Computed values

PtCuAl4 (I422, No. 97), In_Al center, 1-in-16 replacement
functional: PBEsol
near-Fermi-level density of states (DOS, window half-width ≈ 0.4 eV): 0.355 states/eV per atom

Na3As-type sodium antimonide (0001), slab thickness = 14.3 Å
functional: r2SCAN
conduction band minimum below the vacuum level: 1.9 eV
measured: Na3Sb (hexagonal, P63/mmc): electron affinity 2.5 eV (n-type photocathode)

AgSbTeSe (I-4m2, No. 119)
functional: PBEsol
near-Fermi-level density of states (DOS, window half-width ≈ 0.4 eV): 0.378 states/eV per atom

WGeSi (001) (Cmcm, No. 63), slab thickness = 9.3 Å
functional: PBE
average nearest-neighbor distance: 2.559 Å
vertical distance between the film's topmost and bottommost nuclei: 7.600 Å
smallest interatomic separation: 2.528 Å

W2MoSi6 (C222, No. 21)
functional: PBEsol
a-axis length: 4.573 Å
b-axis lattice constant: 7.929 Å
unit-cell edge length c: 6.591 Å
mass per unit volume: 8.784 g cm⁻³
average nearest-neighbor distance: 2.555 Å
average distance from Si to its 10 nearest neighbors: 2.609 Å

HfTa (11-20) (R-3m, No. 166), slab thickness = 9.1 Å
functional: PBE
vacuum work function: 2.9 eV

cesium hexachlorogermanate (111) (Fm-3m, No. 225), slab thickness = 17.1 Å
functional: LAK
ionization potential (IP): 7.0 eV

KMgSb (10-10) (P6_3mc, No. 186), slab thickness = 4.2 Å
functional: MACE-MPA-0 (machine-learned potential)
surface energy: 0.4 J m⁻²

Mg2CdZnTeSO2 (Pm, No. 6)
functional: revTPSS
remark: doubtful: this method may have relaxed the cell to another structure than the given one
formation energy per atom: -1.2 eV atom⁻¹

tetragonal STO (I4/mcm, No. 140)
functional: PBE
formation energy per atom: -3.2 eV atom⁻¹
measured: SrTiO3 (cubic, Pm-3m): formation enthalpy -1684 kJ/mol

AlTaO4 (Cmmm), Si substituting for Al, 1 in 4
functional: r2SCAN
calculated widest DOS gap near the Fermi level E_F: 1.384 eV
calculated energy of the lowest unoccupied state relative to the highest occupied state: 0.480 eV

TiMoS4 (P-6m2, No. 187), neutral S_Mo center, pure-element reservoirs, 24-atom supercell
functional: LDA
remark: doubtful: it includes the strain energy of another functional's geometry
formation energy: 5.4 eV

In3PSb2 (Imm2), (010) surface, 13.4 Å film
functional: HSEsol
ionization potential (IP): 5.0 eV

ZrTi3N4 (C2/m, No. 12)
functional: PW91
near-Fermi-level density of states (DOS, window half-width ≈ 0.4 eV): 0.404 states/eV per atom

Mo3ReS8 (Pmm2, No. 25)
functional: TPSS
near-Fermi-level density of states (DOS, window half-width ≈ 0.4 eV): 0.274 states/eV per atom

SrCaSi4 (P2/c, No. 13)
functional: PET-OMAD-S (machine-learned potential)
G_VRH: 37.12 GPa
E_VRH: 91.93 GPa
ω_max(Γ) of the simulation cell: 456.7 1/cm
alloy formation enthalpy from the I41/amd parent compounds SrSi2 and CaSi2: 4.950 meV per atom
Poisson's ratio (Voigt–Reuss–Hill average): 0.238
longitudinal wave velocity of the polycrystalline aggregate: 5.845 km/s

HgMgSeTe (11-20) (R3m, No. 160), slab thickness = 13.5 Å
functional: PBEsol
conduction band minimum below the vacuum level: 4.4 eV

AuGaAl (110) (F-43m, No. 216), slab thickness = 6.5 Å
functional: PBE
surface energy: 0.9 J m⁻²

Al2PAs (11-20) (P3m1, No. 156), slab thickness = 5.9 Å
functional: HSE06
conduction band minimum below the vacuum level: 4.2 eV

corundum-type titanium(III) oxide (0001) (R-3c, No. 167), slab thickness = 4.6 Å
functional: PBE
near-Fermi-level density of states (DOS, window half-width ≈ 0.2 eV): 0.634 states/eV per atom

In3GaPSb3 (Amm2, No. 38), neutral V_Ga center, pure-element reservoirs, 32-atom supercell
functional: PBEsol
remark: doubtful
formation energy: 1.8 eV

Sb3AsN4, nanosheet
functional: HSE06
remark: doubtful: it includes the strain energy of another functional's geometry
E_mix (reference: AsN and SbN sheets of the same type): 9.037 meV per atom

Ta2V3Mn (R-3m, No. 166), Ti_Ta center, Ti doping level: 12.5%
functional: PBEsol
near-Fermi-level density of states (DOS, window half-width ≈ 0.4 eV): 0.618 states/eV per atom

orthorhombic PdSe2 (Pbca), (100) surface, 6.3 Å film
functional: PBEsol
remark: doubtful: it includes the strain energy of another functional's geometry
surface energy: 0.5 J m⁻²

CaMg9FeCo (P-6m2, No. 187)
functional: PBEsol
net magnetization: 0.2 μB per atom

bct tin (I4/mmm, No. 139), neutral V_Sn center, 32-atom simulation cell
functional: PBEsol
remark: doubtful: the k-mesh, or the interpolation on it, may be too coarse
near-Fermi-level density of states (DOS, window half-width ≈ 0.4 eV): 0.613 states/eV per atom

Hf5ZrAl2N2 (Cm, No. 8), neutral Zr_Hf center (site 3 of 5), 30-atom simulation cell
functional: PBEsol
near-Fermi-level density of states (DOS, window half-width ≈ 0.4 eV): 0.509 states/eV per atom

TiCrH (Amm2, No. 38)
functional: PBE
near-Fermi-level density of states (DOS, window half-width ≈ 0.2 eV): 0.806 states/eV per atom
mean carrier speed at the Fermi energy: 3.260 10⁵ m/s
G_VRH: 68.61 GPa
E_VRH: 180.8 GPa
Poisson's ratio (Voigt–Reuss–Hill average): 0.318
longitudinal wave velocity of the polycrystalline aggregate: 6.822 km/s

WMoS4 (C2/m, No. 12)
functional: PET-OMAD-S+D3(BJ) (machine-learned potential)
formation energy per atom: -1.1 eV atom⁻¹

titanium (Cmcm, No. 63)
functional: PBE
near-Fermi-level density of states (DOS, window half-width ≈ 0.4 eV): 1.256 states/eV per atom
intraband plasma frequency ω_p (isotropic average): 3.841 eV
mean ρ_0 × λ over crystal directions: 11.55 10⁻¹⁶ Ω m²
measured: Ti (P63/mmc): plasma energy 2.52 eV (Drude fit by eye to infrared optical constants)

HfSiC2 (11-20) (R3m, No. 160), slab thickness = 4.9 Å
functional: PBEsol
surface energy: 2.0 J m⁻²

InGaSeTe (R3m, No. 160), nanosheet, 2 monolayers
functional: PBEsol
remark: doubtful
conduction band minimum below the vacuum level: 4.6 eV